Calculated properties

As measured, InP0.4As0.6 (alloy, F-43m) has a band gap of 0.79 eV (film, 77 K, photoluminescence). Calculations on ordered InP₀.₄As₀.₆ (space group No. 44) with r2SCAN meta-GGA yield a theoretical smallest direct gap of 0.394 eV.

With HSE06@PBE, we obtain for SiCN₂H₅BrCl₂ (space group No. 25) a theoretical smallest direct gap of 1.915 eV.

Calculations on ordered In₀.₅Ga₀.₂₅Al₀.₂₅N (space group No. 8) (+2% biaxial strain in the (001) plane) with HSE06@PBE yield a theoretical smallest direct gap of 1.643 eV.

As measured, In0.75Ga0.25P (P63mc) has a band gap of 1.6 eV (nanostructure, 10 K, photoluminescence assigned to band-to-band emission). Calculations on ordered In₀.₇₅Ga₀.₂₅P (space group No. 38) (-0.75% biaxial strain in the (001) plane) with DFT-LDA yield a theoretical smallest direct gap of 0.486 eV.

Calculations on ordered In₀.₅Al₀.₅As₀.₅Sb₀.₅ (space group No. 25) with PBE+D4 yield a theoretical smallest direct gap of 0.184 eV.

Calculations on B3 titanium(IV) carbide with GW (G0W0 from LDA) yield a theoretical smallest direct gap of 0.794 eV.

With HSE06@PBE, we obtain for BaCaYSbO₆ (space group No. 216) a theoretical smallest direct gap of 5.162 eV.

With vdW-DF-cx, we obtain for YGaN₂ (space group No. 156) a theoretical smallest direct gap of 1.079 eV.

Calculations on ScGaAlN₃ (space group No. 156) with DFT-LDA yield a theoretical smallest direct gap of 1.899 eV.

Experimentally, unstrained TiO2 (anatase, I41/amd) has a smallest direct gap of 3.98 eV (experiment quoted from earlier work). Calculations on TiO₂ (titanium(IV) oxide) (space group No. 137) (on the lattice of HfO2) with DFT (PBE) yield a theoretical smallest direct gap of 2.086 eV.

Calculations on ordered Si₀.₅Ge₀.₅ (space group No. 156) with B3PW91 yield a theoretical smallest direct gap of 1.888 eV.

In experiments on MgZnO2 (alloy, P63mc), the band gap is 4.5 eV (film). With DFT (PBEsol), we obtain for MgZnO2 (space group R-3m) (+1% uniaxial strain along [0001]) a theoretical smallest direct gap of 2.136 eV.

In the lab, unstrained SiO2 (P42/mnm) shows an optical gap of 8.75 eV (single crystal, 290 K, optical absorption threshold). With HSE06@PBE, we obtain for high quartz (silicon(IV) oxide) (+2% biaxial strain in the (10-10) plane) a theoretical smallest direct gap of 7.555 eV.

Measurements on AgCd2GaS4 (Pmn21) find an optical gap of 2.15 eV (orthorhombic, 300 K). Calculations on wurtz-stannite AgCd₂GaS₄ with DFT-LDA yield a theoretical smallest direct gap of 0.890 eV.

Calculations on a 2D slab of CuInP₂Se₆ (copper indium phosphorus selenide) with HSE06 hybrid DFT yield a theoretical smallest direct gap of 1.634 eV.

With PBE0@PBE, we obtain for CaMgC₂O₆ (space group No. 148) (on the lattice of CaCdC2O6) a theoretical smallest direct gap of 8.307 eV.

Calculations on ordered Sn₀.₅Si₁.₅GeC (space group No. 8) (+0.5% biaxial strain in the (001) plane) with GFN1-xTB (tight binding) (remark: doubtful: the gap is so narrow that the bands may be crossed or inverted) yield a theoretical smallest direct gap of 0.094 eV.

With HSE06 hybrid DFT, we obtain for ordered Sn₀.₂₅Si₀.₇₅O₂ (space group No. 143) a theoretical smallest direct gap of 5.369 eV.

Calculations on SrAl₂TiO₆ (space group No. 155) with HSEsol yield a theoretical smallest direct gap of 3.186 eV.

Calculations on Pb₂O₃ (dilead trioxide) (space group No. 14) with HSEsol yield a theoretical smallest direct gap of 2.098 eV.

Calculations on marcasite-type iron diselenide (+3% uniaxial strain along [001]) with GW (G0W0 from PBE) (remark: doubtful) yield a theoretical smallest direct gap of 0.638 eV.

Calculations on CsAgCl₂ (space group No. 63) with PBE0@PBE yield a theoretical smallest direct gap of 5.055 eV.

Calculations on ordered In₀.₂Ga₀.₄Al₀.₄Sb (space group No. 44) with DFT (PBE) (remark: doubtful: the gap is so narrow that the bands may be crossed or inverted) yield a theoretical smallest direct gap of 0.124 eV.

Measurements on CsBr (CsCl type, Pm-3m) find a band gap of 7.3 eV (mostly low-temperature values). Calculations on CsBr (caesium bromide) (space group No. 216) with PBE0 yield a theoretical smallest direct gap of 6.091 eV.